Calculated properties

formula & space group & case & theory & remark & result & experiment \\
\hline
wolframite indium tantalate & P2/c & zinc-on-indium substitution, doped with 25% zinc & DFT (LDA) & - & net spin magnetic moment per cell 0.996 μ_B; maximum local spin moment 0.103 μ_B & - \\
Ca3InMg & Cmcm & (001) face, film thickness 5.4 Å & DFT-r2SCAN & - & average nearest-neighbor distance 3.226 Å; z_max − z_min of the slab's atomic positions 2.995 Å; shortest interatomic distance 3.172 Å & - \\
CuSnZr & P-6m2 & (11-20) face, film thickness 8.8 Å & HISS & - & calculated band gap 0.00 eV & - \\
Heusler MgPd2Sb & - & bismuth-on-antimony substitution, 1 out of 8 & DFT-HSE06 & - & ΔE_sub 0.51 eV & - \\
Lu2MoO6 & I-42m & - & DFT-PBEsol & doubtful & m_h* (harmonic average over directions) 2.079 m_e & - \\
Al3BCo8 & P422 & - & DFT-r2SCAN & - & formation energy 0.03 eV atom⁻¹ & - \\
PtSr2Zn & P2_1/m & (100) face, film thickness 11.5 Å & HSE12 & doubtful & N(E) within ~0.2 eV of E_F 0.349 states/eV per atom & - \\
CaPtCuGa2 & P4/nmm & (100) surface, 4.3 Å film & DFT-PBEsol & - & electron work function 3.28 eV & - \\
Pb5S7Sn2 & P-1 & (010) face, film thickness 13.0 Å & rev-vdW-DF2 & - & VBM depth below vacuum 4.54 eV & - \\
Ge9S9AsSe8 & - & sheet, far pair & SCAN+rVV10 & - & N(E) within ~0.4 eV of E_F 0.027 states/eV per atom & - \\
Ga2Mn2Si & - & film, in (0001) orientation,, around 10 Å in thickness, indices relative to the ordered structure's axes, outermost Ga exchanged for Al & DFT-PBEsol & - & net magnetic moment μ 0.70 μ_B/atom & - \\
Pb8S5SeTe2 & P2/m & neutral lead monovacancy (next to 3 S, 2 Se and 1 Te), supercell size: 32 atoms, reference: pure elements & DFT-HSE06 & doubtful: it includes the strain energy of another functional's geometry & ΔE_f 2.52 eV & - \\
tetragonal LaVO4 & I41/amd & Y substituting for La, 1 in 8 & DFT-HSE06 & - & calculated width of the largest electronic gap close to E_F 4.563 eV; calculated energy of the lowest unoccupied state relative to the highest occupied state 4.563 eV & undoped LaVO4 (monoclinic monazite, P21/c): band gap 3.4 eV (powder, 300 K, diffuse reflectance) \\
Pd5Ti4Zn & P4/mmm & neutral zinc-on-titanium antisite defect (site 1 of 2), supercell size: 40 atoms, reference: pure elements & BEEF-vdW & doubtful: it includes the strain energy of another functional's geometry & ΔE_f -0.21 eV & - \\
Cs4S3Se2Te & P1 & - & MACE-MPA-0 (machine-learned potential) & - & Voigt–Reuss–Hill shear modulus 4.92 GPa; VRH Young's modulus 12.94 GPa; Γ-point frequency of the computational cell's topmost phonon branch 347.7 cm⁻¹; mixing energy relative to Cs2SeS2 and Cs2SeTe2 in the Cmc21 structure 7.453 meV atom⁻¹; VRH Poisson's ratio 0.316; speed of sound (longitudinal, polycrystalline) 2.206 km s⁻¹ & - \\
RbKAuAs & Ama2 & (110) surface, 9.7 Å film & DFT-PBEsol & - & surface energy per unit area 0.48 J m-2 & - \\
Ru3Ta2 & I4/mmm & - & PET-MAD-S 1.6 (machine-learned potential) & - & cell volume per atom 15.7 Å^3/atom & - \\
β1-F6K2Th & - & barium-on-potassium substitution, 1 out of 12 & r²SCAN+D3(BJ)-ATM & - & net spin magnetic moment per cell 1 μ_B; maximum local spin moment 0.103 μ_B & - \\
F8Ni2SrZn & Cmmm & - & DFT-PBEsol & - & cell volume per atom 12.9 Å^3/atom & - \\
Hg3Zn2SeTe4 & Imm2 & neutral Zn vacancy (next to 4 Te), 30-atom cell, from the pure elements & BLYP & doubtful: it includes the strain energy of another functional's geometry & ΔE_f 1.57 eV & - \\
CoSi2Y2 & C2/m & - & PBEsol+DMFT & - & calculated band gap 0.00 eV & - \\
HfO8Sr6 & Fm-3m & - & MACE-MPA-0 (machine-learned potential) & - & Voigt–Reuss–Hill shear modulus 53.85 GPa; VRH Young's modulus 132.4 GPa; single-crystal elastic constant C11 153.2 GPa; single-crystal elastic constant C12 45.64 GPa; single-crystal elastic constant C44 53.88 GPa; VRH Poisson's ratio 0.229 & - \\
AsSr2 & I4/mmm & (100) face, film thickness 4.8 Å & HSEsol & doubtful: so small a gap may close between the k-points & calculated band gap 0.08 eV & - \\
N3Nb4 & Fmmm & - & HSEsol & - & calculated band gap 0.00 eV & N3Nb4 (tetragonal, I4/mmm): band gap 0 eV (a metal, no gap) \\